Calculated properties

SnPS3 in R-3; HSE06; calculated band gap: 2.12 eV
Ni4 Sc1 Zn1 in #216, +1.5% biaxial strain in the (001) plane, other dimensions held; HSE06; electronic density of states near the Fermi level (within about 0.2 eV): 0.407 states/eV per atom; E(ε) − E(0): 5.924 meV per atom; mean in-plane stress σ∥ (positive = tensile): 4.841 GPa
Cs2CdPbO4 in P1; MACE-MPA-0 (machine-learned potential); mean atomic volume: 18.8 Å³ per atom
P1 S2 Sc4 Se1 in #10, -2% biaxial strain in the (100) plane; PBEsol; electronic density of states near the Fermi level (within about 0.2 eV): 0.394 states/eV per atom; E(ε) − E(0): 7.258 meV per atom; mean in-plane stress σ∥ (positive = tensile): -3.187 GPa
Al2 As5 In4 Sb1 in #156; r2SCAN; E_f: -0.38 eV per atom
C1 K1 N5 O2 in #14; MACE-MPA-0 (machine-learned potential) (remark: doubtful: it relaxed to a cell whose proportions differ from the given one's by over 8%); mean atomic volume: 16.4 Å³ per atom; vs observed: volume = 13.94 Å³/atom (200 K, diffraction)
Ce2 Ir3 Pd1 Si4 in #115, at 10 GPa; r2SCAN (remark: doubtful: the average over energy may be far from the value at the Fermi level itself, and can even change the other way); electronic density of states near the Fermi level (within about 0.2 eV): 0.781 states/eV per atom
Co3 Ni1 Si6 V2 in #160; mBEEF; calculated band gap: 0.00 eV
Cd1 Pb1 S1 Te1 in #160, -1.5% biaxial strain in the (0001) plane; HSE06; calculated Eg (direct): 1.127 eV; E(ε) − E(0): 3.354 meV per atom; mean in-plane stress σ∥ (positive = tensile): -1.389 GPa
Cd1 Mg5 in #189; PBEsol; electronic density of states near the Fermi level (within about 0.2 eV): 0.363 states/eV per atom
Ca1 Cs2 S4 Zn2 in #12; HSE06; mean atomic volume: 27.0 Å³ per atom
LiCdInTe2Se in P1, P1 order with 50% unlike pairs; r2SCAN; E_f: -0.77 eV per atom
As4S5 in P21/m; r²SCAN+D3(BJ); E_f: -0.21 eV per atom
Ca1 Ga2 Po4 in #97; PET-MAD-S 1.6 (machine-learned potential); Voigt–Reuss–Hill shear modulus: 12.62 GPa; aggregate Young's modulus Y (VRH): 32.69 GPa; elastic stiffness c11: 33.00 GPa; elastic stiffness c12: 24.13 GPa; elastic stiffness c13: 16.90 GPa; elastic stiffness c33: 62.56 GPa
Pt5Cu in P4/mmm; PET-OMat-S (machine-learned potential); compression modulus: 218 GPa
9R-BaRuO3, +1% biaxial strain in the (0001) plane; PBEsol; mean atomic volume: 13.6 Å³ per atom; vs observed: unstrained BaRuO3 (R-3m): volume = 13.78 Å³/atom (diffraction)
ordered CdS0.75Se0.25 in #6; PET-OMat-S (machine-learned potential); E − E(Pmn21 ordering): 2.079 meV per atom
As1 B4 P2 Sb1 in #6, +4.5% shear strain between [010] and [001]; GLLB-SC; electron effective mass: 0.32 mₑ
NbV5 in P-3m1; vdW-DF2; electronic density of states near the Fermi level (within about 0.2 eV): 1.700 states/eV per atom
Cr1 N4 Nb1 Ti2 in #8, spins 120° spiral; BLYP; electronic density of states near the Fermi level (within about 0.4 eV): 0.476 states/eV per atom; maximum atom-resolved spin moment: 2.162 μ_B
PbLa2Nb2O9 in I4/mmm; PBEsol; E_f: -2.87 eV per atom
As3 Hf8 Ni4 P1 in #8, +1.5% biaxial strain in the (001) plane; r2SCAN; calculated band gap: 0.00 eV
Rb4 S1 Se4 Te1 in #8, +1.6% biaxial strain in the (100) plane; SCAN+rVV10; mean atomic volume: 34.3 Å³ per atom
Mo3 Nb3 W2 in #71, +2% biaxial strain in the (001) plane; HSE06; electronic density of states near the Fermi level (within about 0.2 eV): 0.398 states/eV per atom; E(ε) − E(0): 15.62 meV per atom; mean in-plane stress σ∥ (positive = tensile): 7.512 GPa